We ran GGA-PBE on CdSO4 [No. 63] and found that its ΔEf is -1.3 eV/atom. As measured, CdSO4 (Pmn21) has a formation enthalpy of -933.2 kJ/mol (powder, standard thermochemical table).

We ran GGA-PBEsol on TaNb2SbO10 [No. 99] and found that its ΔEf is -2.3 eV/atom.

We ran r²SCAN on BaAl2ZrO6 [No. 123] and found that its ΔEf is -3.2 eV/atom.

We ran rSCAN on ordered In0.5Ga0.5Se [No. 23] (remark: doubtful: it includes the strain energy of another functional's geometry) and found that its ΔEf is -0.5 eV/atom.

We ran GGA-PBE on ordered GeS1.5Te0.5 [No. 166] and found that its ΔEf is -0.2 eV/atom.

We ran DFT-LDA on NbWS3Se [P3m1] (remark: doubtful: it includes the strain energy of another functional's geometry) and found that its ΔEf is -1.1 eV/atom.

When CoFe2O4 [No. 216] is calculated with GGA-PBEsol (remark: doubtful: it includes the strain energy of another functional's geometry), the ΔEf is -1.0 eV/atom. As measured, CoFe2O4 (Fd-3m) has a formation enthalpy of -1089 kJ/mol (298 K).

We ran GGA-PBEsol on Mg4Zn3O7 [No. 166] (R-3m ordering, 14% unlike pairs) and found that its ΔEf is -2.2 eV/atom.